Formula  Symmetry  Case  Method  Calculated max. energy gap near E$_{F}$ [eV]  Calculated energy of the lowest unoccupied state relative to the highest occupied state [eV]  experimental value
In3GaP4  P1  neutral In vacancy (site 2 of 3), 32-atom cell  PBEsol  0.583  0.000  In0.75Ga0.25P (P63mc): band gap = 1.6 eV (nanostructure, 10 K, photoluminescence assigned to band-to-band emission)